compound, symmetry, system, theory, remark, calculated band gap E_g [eV], observed
CAl₄Cl₆O, R3m, at a pressure of 2 GPa, DD-r2SCANH, -, 4.4, -
Co₄Hf₂Si₃Ge, Amm2, -, r2SCAN, -, 0.0, -
Ni₈Ag, I4/mmm, -, PBEsol+DMFT, -, 0.0, -
L12 FePt₃, -, uniaxial strain ε = +0.8% along [111], mBEEF, not the ground state, 0.0, -
BaAg2TlSe4, I-42m, -, MS0, -, 0.0, -
Gd2S3-type yttrium sesquioxide, -, at a pressure of 10 GPa, EV93, -, 3.0, Y2O3 (Ia-3) at ambient pressure: band gap = 5.6 eV (approximate)
ZrCr₂AlC₂, P6₃/mmc, at the lattice parameters of TiCr₂AlC₂, AM05, -, 0.0, -
Ta₃W₃Mo₂, Immm, uniaxial strain ε = +2.4% along [001], HSE06, -, 0.0, -
ordered In₀.₇₅Ga₀.₂₅P, Amm2, "(001) biaxial strain, ε_∥ = +2.25%, ε_⊥ = 0", PBEsol, -, 0.3, "In0.75Ga0.25P (P63mc): band gap = 1.6 eV (nanostructure, 10 K, photoluminescence assigned to band-to-band emission)"
BaMnAs₂O₈, C2/m, -, HSE06, -, 3.1, -
Cr₃C₂ (trichromium dicarbide), Cmcm, uniaxial strain ε = +1.2% along [010], LDA, -, 0.0, "unstrained Cr3C2 (Pnma): band gap = 0 eV (metallic, no gap)"
HfTi₂Fe₃Ir₃Ga₃, Imm2, -, HISS, -, 1.8, -
AgCu₂AsSO₃, Cm, -, PBEsol+D3(BJ), -, 0.0, -
Ti₄CoNi₈Al₃, P4/mmm, at a pressure of 8 GPa, HSEsol, -, 0.0, -
Cu3Au-type Pt₃In, -, uniaxial strain ε = +0.8% along [110], HSE06, -, 0.0, "unstrained Pt3In (Cu3Au type, Pm-3m): band gap = 0 eV (a metal, no gap)"
Ti, R-3m, -1.6% uniaxial strain along [1-100], r2SCAN, -, 0.0, "unstrained Ti (hexagonal): band gap = 0 eV (a metal, no gap)"